r²SCAN run on MnPt2Li (No. 225) (remark: not the ground state) finished: volume = 14.1 Å³ per atom
rev-vdW-DF2 run on NbWTa2Te8 (No. 25) finished: volume = 26.4 Å³ per atom
MACE-MPA-0 (machine-learned potential) run on ZnAl2C (No. 166) finished: volume = 14.8 Å³ per atom
GGA-PBEsol run on SiGe3C (No. 44) finished: volume = 17.3 Å³ per atom
PET-OMAD-S+D3(BJ) (machine-learned potential) run on Lu3AlO6 (No. 146), external pressure of 9 GPa finished: volume = 11.2 Å³ per atom
GGA-PBEsol run on Ti3GeN2 (No. 194) finished: volume = 11.4 Å³ per atom
r2SCAN+D3(BJ) run on CN6O (No. 62), external pressure of 4 GPa finished: volume = 10.8 Å³ per atom [experimental value: CN6O (Pnma) at ambient pressure: volume = 13.58 Å³/atom (150 K, diffraction)]
GFN1-xTB (tight binding) run on anatase (TiO2), -0.5% strain applied along the [100] axis finished: volume = 10.2 Å³ per atom [experimental value: unstrained TiO2 (I41/amd): volume = 11.36 Å³/atom (diffraction)]